Crystal	Symmetry	Case	Functional	Remark	Static dielectric constant	expt.
Cs1 I2 K2 O1 Rb1	I4mm	-	DFT-PBEsol	-	7.0	-
Cd1 Mg1 S1 Se1	P3m1	under biaxial strain of +3% in the (0001) plane, other dimensions fixed	DFT-r2SCAN	-	8.5	-
BaCaCO3F2	P63/mmc	-	DFT-r2SCAN	-	15.9	-
cotunnite-type ZrO2	Pnma	-	DFT-r2SCAN	-	27.9	ZrO2 (phase not stated): static permittivity = 25 (gate dielectric)
Ba1 O6 Pb1 W1	P312	-	DFT-PBEsol	-	26.3	-
I2 Rb1 Tl1	R3m	-	DFT-PBEsol	-	9.6	-
NaLiZnSeS	Cm	-	DFT-PBEsol	-	10.1	-
Ca1 N4 Sn2 Sr1	P4mm	-	r2SCAN+D3(BJ)-ATM	-	53.8	-
Cs1 Na1 O4 Os1	I-4	-	DFT-r2SCAN	-	4.4	-
Cl1 Cs1 F1	I4/mmm	-	DFT-PBEsol	-	10.0	-
Cl4 Na2 Zn1	Cmmm	-	r2SCAN+D3(BJ)	-	6.7	-
Cd1 K1 Li1 Te2	P3m1	-	DFT-PBEsol	doubtful	9.8	-
C	Fd-3m	-	DFT (LDA)	-	5.8	static permittivity = 5.7 (diamond, CVD)
Sr2LuPO6	Fm-3m	started as R-3	DFT-PBEsol	-	20.8	-
S2 Se2 Si1 Sn1	C2	-	DFT-PBEsol	-	10.1	-
Ca2Al4Se3S5	P1	-	DFT-PBEsol	-	11.3	-
BaSc2HfO6	R3	-	DFT-r2SCAN	-	17.6	-
Sn2OFBr	Cmme	+3.6% shear strain between [010] and [001]	DFT-r2SCAN	-	40.5	-
Al1 In5 P6	P-4m2	-	DFT-PBEsol	doubtful	13.4	-
Y3ScO6	R-3	+2% uniaxial strain along [11-20], other dimensions held	DFT-PBEsol	-	14.6	-
As1 Ga1 Sr1	P3m1	-	DFT-PBEsol	doubtful	26.3	-
post-perovskite MgGeO3	-	-	DFT-PBEsol	-	20.7	MgGeO3 (Pbca): static permittivity = 6.8 (polycrystal, microwave dielectric measurement)
Ge1 La1 O6 Ta1	P-31c	-	DFT-r2SCAN	-	22.6	-
Au2 Mg1 Se4	I41/a	-	DFT-PBEsol	doubtful	30.4	-
LaBi2O4Br	P4/mmm	-0.8% uniaxial strain along [100]	DFT-PBEsol	-	30.6	-
Se3 Y2	C2/m	-	DFT-r2SCAN	-	15.7	-
La6MoO12	R-3	at 6 GPa	DFT-r2SCAN	-	24.1	-
CaCdHf2O6	Imm2	-	DFT-r2SCAN	-	33.6	-
Cs3PS3	R3m	-1.5% uniaxial strain along [1-100]	DFT-PBEsol	-	9.3	-
Bi1 F6 Hg1 Li1	P3	under uniaxial strain of +1% in the [0001] direction, other dimensions fixed	DFT-PBEsol	-	34.0	-
β-Ga2O3	C2/m	+2.4% biaxial strain in the (100) plane	DFT-PBEsol	-	12.7	unstrained Ga2O3 (β, monoclinic, C2/m): static permittivity = 10
Ge1 Hf2 O8 Zr1	I-4	-	r2SCAN+D3(BJ)	-	21.9	-